{"formula": "NiPdAg2O4", "sg": "P2/m", "case": "-1% biaxial strain in the (001) plane", "xc": "hybrid DFT (HSE06)", "calculated band gap [eV]": 1.00}
{"formula": "Sn2HfS4Se2", "sg": "P-3m1, no. 164", "xc": "HSE06+D3(BJ)", "calculated smallest direct gap [eV]": 1.979, "hole mass (harmonic mean over directions) [m_e]": 0.474}
{"formula": "WAlScO6", "sg": "P-31c, no. 163", "xc": "DFT (r2SCAN)", "lowest optical phonon at the zone centre (negative if imaginary) [cm⁻¹]": 110.3, "mean electronic relative permittivity": 4.717, "long-wavelength refractive index (mean over directions)": 2.172, "birefringence (extraordinary less ordinary index)": -0.090}
{"formula": "YHOSe", "sg": "P21/m, no. 11", "xc": "DFT (r2SCAN)", "lowest optical phonon at the zone centre (negative if imaginary) [cm⁻¹]": 96.14}
{"formula": "ordered Hf0.5Zr0.5S2", "sg": "P2/m, no. 10", "case": "-3% uniaxial strain along [010], other dimensions held", "xc": "rVV10", "lowest optical phonon at the zone centre (negative if imaginary) [cm⁻¹]": 21.99}
{"formula": "Rb2CuAgZn2Se4", "sg": "C2/m", "xc": "DFT (PBEsol)", "volume [Å³/atom]": 25.9}
{"formula": "orthorhombic RuB2", "case": "+1% biaxial strain in the (010) plane, other dimensions held", "xc": "DFT (r2SCAN)", "resistivity at 300 K [μΩ cm]": 31.1, "measured": "unstrained RuB2 (orthorhombic layered, puckered boron honeycomb, Pmmn): resistivity = 22.5 μΩ cm (315 K, electrical transport)"}
{"formula": "Cl3F", "sg": "Cmc21, no. 36", "xc": "sX-LDA", "calculated smallest direct gap [eV]": 4.259}